DFT results

When AlB2-type CrB₂ in P6/mmm is calculated with SCAN, the single-crystal elastic constant C33 is 414 GPa, the single-crystal elastic constant C44 is 144 GPa and the single-crystal elastic constant C66 is 270 GPa. In experiments on it, the C33 is 343.3 GPa (single crystal, 300 K, rectangular parallelepiped resonance), the C44 is 143.1 GPa (single crystal, 300 K, rectangular parallelepiped resonance) and the C66 is 233.2 GPa (single crystal, 300 K, rectangular parallelepiped resonance).

When B1 ThC is calculated with SCAN, the E_f is -0.34 eV atom⁻¹. Experiment gives it a formation enthalpy of -125.6 kJ/mol (298 K).

When NH₆AsO₄ in I4̄2d is calculated with rVV10, the a-axis lattice constant is 7.653 angstrom and the c-axis lattice parameter is 7.723 angstrom. As measured, it has a = 7.679, c = 7.715 Å (tetragonal, paraelectric, 216 K).

When α-TeO₂ is calculated with BEEF-vdW, the E_f is -1.00 eV atom⁻¹. When it is measured, the formation enthalpy is -77.3 kcal/mol (298 K).

We ran B3LYP on GdIr2 in Fd-3m and found that its E_f is -0.94 eV atom⁻¹. Measurements on it find a formation enthalpy of -210 kJ/mol (powder, direct synthesis calorimetry).

We ran HSE06 hybrid DFT on EuWO4 in I41/a and found that its low-frequency dielectric constant is 9.5. When it is measured, the static permittivity is 7.3 (scheelite type, at 450 kHz).

When Heusler GaMnRu₂ in Fm3̄m is calculated with HSEsol, the m_spin(Mn) is 3.49 Bohr magnetons.

When WCoBa₂O₆ in Fm3̄m is calculated with DFT (PBE), the volume is 13.6 Å3/atom. In the lab, it shows a volume of 13.33 Å³/atom (diffraction).